We ran r2SCAN+rVV10 on PbBi3 in R-3m and found that its net spin moment is 0.00 μB per atom.
When AgIn5Te8 (P-42m) is measured, the formation enthalpy is -507.1 kJ/mol (powder, 298 K, solid-state EMF at 420-489 K). We ran r2SCAN+rVV10 on AgIn5Te8 in P-42m and found that its formation energy is -0.40 eV/atom.